Calculated properties

formula & symmetry & method & calculated smallest direct gap [eV] & experiment \\
\hline
Pb2SeTe & R-3m & DFT-PBE & 0.482 & PbSe0.5Te0.5 (alloy, Fm-3m): band gap = 0.3 eV (300 K, optical gap) \\